Calculated properties

We ran PBEsol on AlScLa2O6 (space group P4/mmm) (at 3 GPa) and found that its unit-cell parameter a is 3.908 Å, its length of lattice vector c is 7.686 Å, its density ρ is 6.306 g/cm³, its mean NN distance is 2.058 Å and its ⟨d⟩ from the Sc site to its 6 NNs is 1.982 Å.
When Fe3LaSi2 (space group P6/mmm) (+2.4% biaxial strain in the (0001) plane, other dimensions held) is calculated with PBE, the density of electronic states g(E) within roughly 0.4 eV on either side of the Fermi level is 0.977 states/eV per atom, the maximum site-projected spin moment is 1.729 Bohr magnetons and the mean in-plane stress (negative in compression) is 5.963 GPa.
We ran vdW-DF-cx on magnesium titanate (MgTiO3) (space group R3m) (remark: doubtful: it includes the strain energy of another functional's geometry) and found that its E_f is -2.88 eV/atom. Experimentally, MgTiO3 (R-3) has a formation enthalpy of -1576.2 kJ/mol.
When Pb3Hf2TiO9 (space group Pm) is calculated with LDA+U, the volume per atom is 13.2 Å³ per atom.
We ran rSCAN on a nanosheet of ordered ReS1.5Se0.5 (on the lattice of W2S3Se) and found that its calculated E_gap is 0.00 eV.
We ran PBE on wurtzite lithium bromide and found that its volume per atom is 25.9 Å³ per atom. Experiment gives LiBr (Fm-3m) a volume of 20.81 Å³/atom (diffraction).
When GaInYP3 (space group C2/m) is calculated with PBEsol, the density of electronic states g(E) within roughly 0.4 eV on either side of the Fermi level is 0.340 states/eV per atom.
We ran PET-OMat-S (machine-learned potential) on Pd4Ir4GeSi7 (space group Pm) and found that its E_f is -0.61 eV/atom.
We ran PBE on Al6SbAs5 (space group P3m1) and found that its electron effective mass is 0.32 m_0.
We ran SevenNet-l3i5 (machine-learned potential) on Ta2ZrCN2 (space group Cm) and found that its incompressibility is 247 GPa.
When PtW2 (space group Fm-3m) is calculated with EAM (force field), the incompressibility is 208 GPa.
We ran r2SCAN on platinum monogermanide (PtGe) (space group P-3m1) and found that its density of electronic states g(E) within roughly 0.2 eV on either side of the Fermi level is 0.363 states/eV per atom.
When Ti2TaMoSi4 (space group Pmm2) (+1.5% biaxial strain in the (001) plane) is calculated with PBE, the first-shell Ta bond distance (max.) is 3.077 Å.
When a sheet of InSbSeTe2 is calculated with PBE (remark: doubtful), the VBM depth below vacuum is 5.57 eV.
When a nanosheet of tungsten diselenide (WSe2) is calculated with HSE06@PBE, the electron affinity is 3.07 eV.
We ran AM05 on TiZrN2 (space group P4/mmm) and found that its density of electronic states g(E) within roughly 0.2 eV on either side of the Fermi level is 0.402 states/eV per atom and its Fermi velocity averaged over the Fermi surface is 7.543 10⁵ m/s.
We ran RPBE on ordered In0.5Al0.5N (space group Cm) and found that its harmonic average of the effective mass of holes over crystal directions is 0.356 m_0.
We ran PBE on GeTeO4 (space group Cmmm) and found that its volume per atom is 12.3 Å³ per atom.
When Ga2AsCl (space group Pmn2_1) is calculated with LDA, the density of electronic states g(E) within roughly 0.2 eV on either side of the Fermi level is 0.059 states/eV per atom.
We ran PET-OMat-S (machine-learned potential) on Ga2Ta3 (space group P4/mbm) (+2% biaxial strain in the (110) plane) and found that its E_strain is 12.89 meV/atom and its mean in-plane stress (negative in compression) is 5.847 GPa.
When Rh3La7 (space group P6_3mc) (on the lattice of La7Ni3) is calculated with HSE03, the calculated E_gap is 0.00 eV. In experiments on unstrained Rh3La7 (D10_2, P63mc), the band gap is 0 eV (a metal, no gap).
When rutile titanium dioxide is calculated with GFN1-xTB (tight binding), the volume per atom is 9.3 Å³ per atom. Experimentally, TiO2 (P42/mnm) has a volume of 10.39 Å³/atom (300 K, diffraction).
When Al2ZnCuBe2 (space group Pm) is calculated with PET-OMat-S (machine-learned potential), the minimum optical phonon frequency ω_min at the Γ point (imaginary modes negative) is -143.6 1/cm.
We ran r2SCAN on AuCu2Sb (space group F-43m) and found that its volume per atom is 16.7 Å³ per atom.
When WReS2Se2 (space group P-6m2) is calculated with LDA+SOC, the density of states at the Fermi level is 0.425 states/eV per atom.
We ran PBE on RbCsTeI6 (space group F-43m) (+4.5% uniaxial strain along [001], other dimensions held) and found that its calculated Eg (direct) is 1.667 eV.
When 6H-SiC (space group P63mc) is calculated with r2SCAN, the calculated E_gap is 2.39 eV. Experiment gives SiC (P63mc) a band gap of 3.0 eV (6H, 300 K).
When a nanosheet of Sc2ZnSe4 is calculated with PBE, the VBM depth below vacuum is 5.51 eV.
When wurtzite AlN (space group P63mc) (-0.75% biaxial strain in the (0001) plane) is calculated with PBE, the volume per atom is 10.5 Å³ per atom. Experimentally, unstrained AlN (P63mc) has a volume of 10.43 Å³/atom (diffraction).
We ran SevenNet-l3i5 (machine-learned potential) on titanium orthosilicate (TiSiO4) (space group R-3m) and found that its elastic modulus C44 is 22.65 GPa, its VRH Poisson's ratio is 0.389, its longitudinal sound speed in the polycrystalline material is 8.718 km/s, its aggregate shear-wave velocity VS is 3.711 km/s and its Debye temperature from elastic constants is 452.9 K.
We ran Vashishta (force field) on alpha-cristobalite silica (-1.5% uniaxial strain along [001], other dimensions held) and found that its E_strain is 0.262 meV/atom and its uniaxial stress (+ tensile, − compressive) is -0.405 GPa.
We ran HSE06@PBE on YNbO4 (space group I-4m2) (at 12 GPa) and found that its calculated E_gap is 3.94 eV. As measured, YNbO4 (C2/c) at ambient pressure has a band gap of 4.1 eV (powder, absorption edge and luminescence excitation).